Compound  Space group  Method  Volume [A^3/atom]  observed
Cu₂HgGeTe₃Se  Cm, monoclinic  r²SCAN+rVV10  27  -
LaPt5Si3  Cmcm  r²SCAN  17  -
NbTeSe  P2₁/m, monoclinic  r²SCAN+D4  25  -
K2BaNb2O7  I4/mmm  r²SCAN+rVV10  15  -
Co13Ir2  P-1  r²SCAN  11  -
Ni₈P₃  R3̄c, rhombohedral  r²SCAN  10  -
Ni₂Ga₃  P3̄m1, trigonal  r²SCAN  14  volume 13.89 Å³/atom (diffraction)
BaLa2MnO5  P4/mbm  r²SCAN  16  -
Cu₂CdSnTeSe₃  Cm, monoclinic  r²SCAN  26  -
CdZn4S5  P3m1  r²SCAN  21  -
pyrochlore Cd₂Sb₂O₇  -  HSE06  12  -
BaMg₃Ga  P2₁/m, monoclinic  r²SCAN  28  -
Nb₅Te₄  I4/m, tetragonal  PBEsol  21  volume 21.63 Å³/atom (diffraction)
Ru7B3  P63mc  r²SCAN  11  volume 11.37 Å³/atom (diffraction)
Ni₆AlSi  Fm3̄m, cubic  r²SCAN  11  -
CsTe₄  P2₁/c, monoclinic  r²SCAN+rVV10  41  -
Sr₂MnZn₂As₂O₂  I4/mmm, tetragonal  r²SCAN  18  -
AuIn₇Nb₈F₄₈  R3̄, rhombohedral  r²SCAN  19  -
Mg3ZrCu8  P3m1  r²SCAN  14  -
Ti₂Sn₃O₁₀  Cmm2, orthorhombic  r²SCAN  11  -
L12 TiAl₃  Pm3̄m, cubic  r²SCAN  15  -
CdZn₄O₅  I4̄, tetragonal  HSE06+D3  12  -
Fe₄Al₃  C2/m, monoclinic  r²SCAN  12  -
scheelite-type KRuO₄  -  r²SCAN  17  volume 17.03 Å³/atom (diffraction)
LaCu₄Zn₈  I4/mmm, tetragonal  r²SCAN  15  -
anti-CdCl2-type Y₂C  -  rev-vdW-DF2  23  volume 22.71 Å³/atom (diffraction)
Sc₅S₃  Pnma, orthorhombic  r²SCAN  18  -
Sc₃SiTe₂  P3̄m1, trigonal  r²SCAN+rVV10  24  -
YWN₂  Pnma, orthorhombic  r²SCAN  12  -
Zr₂Ni₇  C2/m, monoclinic  r²SCAN  13  volume 12.76 Å³/atom (diffraction)
TiNb₅C₆  C2/m, monoclinic  r²SCAN  11  -
Nb₄Ge₂C  Fd3̄m, cubic  r²SCAN  15  -